Simulation summary

Q: What does r2SCAN+U give for cobalt tetrafluoride (space group P2/c, No. 13)?
A: The volume is 12.1 Å^3/atom.

Task: estimate the r²SCAN result for lithium metatitanate (space group Cmc2<sub>1</sub>, No. 36).
Answer: volume 11.0 Å^3/atom
Experimentally, Li2TiO3 (C2/c) has a volume of 8.86 Å³/atom (diffraction).

Task: estimate the PBE result for CsPdCrF<sub>6</sub> (space group I-4m2, No. 119).
Answer: volume 20.9 Å^3/atom

Task: estimate the PBE0 result for orthorhombic lead(II) fluoride.
Answer: volume 16.6 Å^3/atom
When PbF2 (Pnma) is measured, the volume is 16.01 Å³/atom (diffraction).

Task: estimate the r2SCAN+U result for NiReO<sub>4</sub> (space group Cmmm, No. 65).
Answer: volume 10.6 Å^3/atom

Task: estimate the r²SCAN result for TaWCN (space group Pmm2).
Answer: volume 10.6 Å^3/atom

Task: estimate the r²SCAN result for TlBCl<sub>4</sub> (space group P-42<sub>1</sub>c, No. 114).
Answer: volume 27.7 Å^3/atom

Q: What does r2SCAN+U give for K<sub>2</sub>WReO<sub>6</sub> (space group Fm-3m, No. 225)?
A: The volume is 12.0 Å^3/atom.

Q: What does PBE give for Mg<sub>3</sub>OCl<sub>4</sub> (space group Ima2, No. 46)?
A: The volume is 30.7 Å^3/atom.

Task: estimate the r2SCAN+U result for Li2VO2(AsO4) (space group Pna21).
Answer: volume 10.7 Å^3/atom

Task: estimate the r²SCAN result for potassium chromite (space group Fd-3m, No. 227).
Answer: volume 11.9 Å^3/atom
When KCrO2 (R-3m) is measured, the volume is 11.97 Å³/atom (diffraction).

Q: What does PBE give for Rb<sub>7</sub>Au<sub>5</sub>O<sub>2</sub> (space group Immm, No. 71)?
A: The volume is 33.5 Å^3/atom.
Experiment gives Rb7Au5O2 (Immm) a volume of 31.26 Å³/atom (diffraction).

Task: estimate the r2SCAN+rVV10 result for LuAuTe2 (space group P-3m1, No. 164).
Answer: volume 27.1 Å^3/atom

Q: What does r²SCAN give for Cs<sub>2</sub>Rh<sub>2</sub>F<sub>13</sub> (space group P-1, No. 2)?
A: The volume is 17.0 Å^3/atom.

Q: What does PBE give for orthorhombic MnCoSi (space group Pnma, No. 62)?
A: The volume is 11.9 Å^3/atom.
When it is measured, the volume is 12.34 Å³/atom (diffraction).

Task: estimate the r2SCAN+rVV10 result for ReOCl<sub>2</sub> (space group Immm, No. 71).
Answer: volume 18.5 Å^3/atom